Computed values

With r²SCAN+rVV10, we obtain for triclinic Na2LiAlF6 (P-1, triclinic) a magnetic moment of 0.00 μB per atom. With DFT (PBE), we obtain for cubic RuSn2 (Fm-3m, cubic) a volume of 21.9 Å³ per atom. Experimentally, RuSn2 (I4/mcm) has a volume of 19.37 Å³/atom (diffraction). With r²SCAN+rVV10, we obtain for TiCu4Sn (F-43m) a largest atomic moment of 1.32 μB, a magnetisation of 0.26 T, a size of the spin polarisation at Fermi level of 86 % and a lead of parallel spins over the best other order of 50 meV per magnetic atom. Calculations on rhombohedral TeCl3F3 (R3, rhombohedral) with r²SCAN+D4 yield a magnetic moment of 0.00 μB per atom. Calculations on KAsH2 (Cm) with DD-r²SCANH with spin-orbit coupling yield an excess of the least direct gap over the band gap by DD-r2SCANH of 0.00 eV. With r²SCAN+rVV10, we obtain for monoclinic BeC2N3 (C2/m, monoclinic) a volume of 12.1 Å³ per atom. Calculations on tetragonal Ba2HfTe2Se2 (I4/mmm, tetragonal) with derived from perturbation theory for the dielectric response (r²SCAN) yield a largest principal refractive index of 2.90 and a largest principal Born charge of Hf of 8.27 e. Calculations on monoclinic Na3LiTi2O6 (C2/c, monoclinic) with HSE06 hybrid DFT yield a static dielectric constant of 27.4. Calculations on orthorhombic titanium monosilicide (Cmcm, orthorhombic) with r2SCAN meta-GGA yield a volume of 14.8 Å³ per atom. With r2SCAN meta-GGA, we obtain for D022 titanium trialuminide a resistivity at 300 K of a square wire 8 nm wide in r2SCAN of 26.9 μΩ cm. With DFT (PBEsol), we obtain for orthorhombic nickel digermanide (Cmce, orthorhombic) a density of 7.70 g/cm³ and a states at Fermi level of 0.38 per eV per atom. With r²SCAN+rVV10, we obtain for monoclinic strontium chlorite (C2/m, monoclinic) (remark: without LO-TO splitting) a highest zone-center phonon of 829 cm⁻¹.